| crystal | symmetry | case | functional | remark | result | experiment |
|---|---|---|---|---|---|---|
| Heusler GaRu2V | - | - | TM | - | density of states within about 0.2 eV of the Fermi energy 0.163 states/eV per atom; Fermi-surface average of vF 4.016 10⁵ m/s | - |
| AlRbSi | P6_3/mmc, #194 | - | vdW-DF3-opt2 | - | mean atomic volume 30 Å3/atom | - |
| Au3CuTa4Zr4 | I4mm, #107 | - | MACE-MPA-0 (machine-learned potential) | - | ΔHf -0.3 eV per atom | - |
| ordered MgSe0.125Te0.875 | P3m1, #156 | - | HSE06 | - | theoretical lowest direct band-gap energy E_dir 2.933 eV; directional harmonic mean hole mass ⟨1/mh*⟩⁻¹ 0.622 m_0 | - |
| TaMo2VS8 | Pmm2, #25 | +1.5% shear, axes [010] and [100] | rVV10 | - | lowest ω_opt(Γ) (< 0 if imaginary) 23.73 cm^-1 | - |
| BeZn4S3Te2 | R3m | -2% biaxial strain in the (10-10) plane | r²SCAN | without LO-TO splitting | highest phonon wavenumber at q = 0 (without LO–TO splitting) 529 cm^-1 | - |
| Nb2ZrSi2 | P4/mbm, #127 | - | HSE06 | - | C33 325.8 GPa; C44 133.0 GPa; ν (Hill average) 0.219; polycrystalline longitudinal elastic wave velocity vl 7.348 km/s; transverse sound velocity vt of the polycrystalline aggregate 4.405 km/s; θD^el 570.2 K | - |
| AgTi2 | I4/mmm, #139 | uniaxial strain ε = -2% along [100] | HSE06 | without LO-TO splitting | highest phonon wavenumber at q = 0 (without LO–TO splitting) 312 cm^-1 | - |
| MoPt2-type Ni2V | - | - | HSE12 | - | lowest ω_opt(Γ) (< 0 if imaginary) 181.2 cm^-1 | - |
| Al3Pd2La | P6/mmm, #191 | - | r²SCAN | - | ΔHf -0.9 eV per atom | - |
| HfTa2C2Si | I4mm, #107 | - | PBEsol | without LO-TO splitting | highest phonon wavenumber at q = 0 (without LO–TO splitting) 646 cm^-1 | - |
| VInCaF6 | P312, #149 | - | r²SCAN | - | ΔHf -3.2 eV per atom | - |
| Ga2InP3 | Cmc2_1, #36 | - | HSE06 | - | theoretical energy gap 2.0 eV | - |
| InCu3Au2 | P-6m2, #187 | - | r²SCAN | - | mean atomic volume 16 Å3/atom | - |
| NiHf6Ge2 | P-62m, #189 | - | r²SCAN | - | ΔHf -0.6 eV per atom | - |
| KYSeS | C2/m | - | HSE06 | - | theoretical energy gap 3.0 eV | - |
| KNa2PO4 | I-42m, #121 | - | AM05 | - | conduction-band effective mass 0.50 m_0 | - |
| Hf2NbGe | P4/mmm | - | HSE06 | - | lowest ω_opt(Γ) (< 0 if imaginary) 95.24 cm^-1 | - |
| SnS2 | I-42d, #122 | - | PET-OMAD-S (machine-learned potential) | - | mean atomic volume 27 Å3/atom | - |
| In3SbS3 | Cm, #8 | - | r²SCAN | - | mean atomic volume 31 Å3/atom | - |
| CdZn3S4 | R3m | at 3 GPa | PBEsol | - | mean atomic volume 20 Å3/atom | - |
| Y8Si5C | I-4 | - | r2SCAN+D3(BJ) | - | mean atomic volume 23 Å3/atom | - |
| ScLaO3 | P-6m2, #187 | - | HSE06 | - | mean atomic volume 19 Å3/atom | ScLaO3 (Pnma): volume = 13.31 Å³/atom (diffraction) |
| Pt2Se3Te | P3m1 | - | vdW-DF-cx | - | ΔHf -0.4 eV per atom | - |